1. davemaoite (calcium metasilicate) in Pm-3m: r²SCAN+D3(BJ)-ATM (remark: without LO-TO splitting) highest Γ-point phonon frequency 749 cm⁻¹
2. Sr2SnI6 in C2/m, +1.5% isotropic strain within the (001) plane: PET-OMat-S+D3(BJ) (machine-learned potential) (remark: without LO-TO splitting) highest Γ-point phonon frequency 141 cm⁻¹
3. Na2Li2CaP2 in R-3m: SG4 (remark: without LO-TO splitting) highest Γ-point phonon frequency 415 cm⁻¹
4. ScIn3BN5 in R3m: PET-MAD-S 1.6 (machine-learned potential) (remark: without LO-TO splitting) highest Γ-point phonon frequency 1181 cm⁻¹
5. Al3NP2 in P-4m2, [001] axis strained uniaxially by +3%: r2SCAN (remark: without LO-TO splitting) highest Γ-point phonon frequency 610 cm⁻¹
6. ordered NiGeS0.5Te1.5 in R3m, at the lattice parameters of Pb2Ge2STe3: r2SCAN (remark: without LO-TO splitting) highest Γ-point phonon frequency 171 cm⁻¹
7. B19 MoIr, +2% (001) biaxial strain, out-of-plane dimension fixed: MACE-MPA-0 (machine-learned potential) (remark: without LO-TO splitting) highest Γ-point phonon frequency 173 cm⁻¹
8. L12 MnPt3 in Pm-3m, -0.8% biaxial strain in the (110) plane: PET-OMat-S (machine-learned potential) (remark: without LO-TO splitting) highest Γ-point phonon frequency 204 cm⁻¹
9. NiPtF6 in R-3, +1.5% (10-10) biaxial strain, out-of-plane dimension fixed: PBEsol (remark: without LO-TO splitting) highest Γ-point phonon frequency 551 cm⁻¹
10. WPd2 in Immm, +1% isotropic strain within the (001) plane: PBEsol (remark: without LO-TO splitting) highest Γ-point phonon frequency 229 cm⁻¹
11. ordered Ge0.75Si0.25 in Pmma: GFN1-xTB (tight binding) (remark: without LO-TO splitting) highest Γ-point phonon frequency 323 cm⁻¹
12. TiNbGe in P4/nmm: PET-OMAD-S (machine-learned potential) (remark: without LO-TO splitting) highest Γ-point phonon frequency 351 cm⁻¹
13. YGaI4 in C2/m: LDA (remark: without LO-TO splitting) highest Γ-point phonon frequency 185 cm⁻¹
14. ordered In2Al0.5Ga0.5N2Sb in P1: r2SCAN (remark: without LO-TO splitting) highest Γ-point phonon frequency 712 cm⁻¹
15. Y3Sc3CuSi2 in P-62m: PBEsol (remark: without LO-TO splitting) highest Γ-point phonon frequency 276 cm⁻¹
16. PbGe5 in P-4m2: PET-OMAD-S (machine-learned potential) (remark: without LO-TO splitting) highest Γ-point phonon frequency 265 cm⁻¹
17. Ag8Al in I4/mmm, +3% (110) biaxial strain, out-of-plane dimension fixed: SevenNet-l3i5 (machine-learned potential) (remark: without LO-TO splitting) highest Γ-point phonon frequency 148 cm⁻¹
18. Y5AlN6 in Cmmm: HSE06 (remark: without LO-TO splitting) highest Γ-point phonon frequency 611 cm⁻¹
19. CaZrIr2 in P4/mmm: HSE06 (remark: without LO-TO splitting) highest Γ-point phonon frequency 266 cm⁻¹
20. Ba2TiPtO6 in Fm-3m: LDA (remark: without LO-TO splitting) highest Γ-point phonon frequency 771 cm⁻¹
21. SiC in Amm2: HSE06 (remark: without LO-TO splitting) highest Γ-point phonon frequency 788 cm⁻¹ [expt.: SiC (3C (zinc blende), F-43m): highest zone-centre phonon 797.5 cm⁻¹ (292 K, FTIR reflectance)]
22. BaMg2AsBi in P3m1: PBEsol (remark: without LO-TO splitting) highest Γ-point phonon frequency 250 cm⁻¹
23. ScRhAu2 in P4/mmm, [110] axis strained uniaxially by -3%: HSE06 (remark: without LO-TO splitting) highest Γ-point phonon frequency 222 cm⁻¹
24. Ag2TeBr6 in R-3: HSE06+D3(BJ) (remark: without LO-TO splitting) highest Γ-point phonon frequency 186 cm⁻¹
25. CsMgAgSe2 in Cmme: r2SCAN (remark: without LO-TO splitting) highest Γ-point phonon frequency 342 cm⁻¹
26. eta-AuSn4 in Ccce, uniaxial [100] strain of +1.6%, laterally clamped: r2SCAN (remark: without LO-TO splitting) highest Γ-point phonon frequency 130 cm⁻¹
27. BaSrSn2S4 in P2/m, on the lattice of BaSrSn2Se4: PBEsol (remark: without LO-TO splitting) highest Γ-point phonon frequency 214 cm⁻¹
28. Ga2CS in I-42d: r2SCAN (remark: without LO-TO splitting) highest Γ-point phonon frequency 704 cm⁻¹
29. bcc sulfur hexafluoride: LDA (remark: without LO-TO splitting) highest Γ-point phonon frequency 879 cm⁻¹
30. AcHgO6I in P312: MACE-MPA-0 (machine-learned potential) (remark: without LO-TO splitting) highest Γ-point phonon frequency 653 cm⁻¹
31. NaClF6 in R-3: PBE0-1/3 (remark: without LO-TO splitting) highest Γ-point phonon frequency 605 cm⁻¹
32. ordered GeS1.5Te0.5 in P3m1, at the lattice parameters of Hf2S3Te: r²SCAN+rVV10 (remark: without LO-TO splitting) highest Γ-point phonon frequency 340 cm⁻¹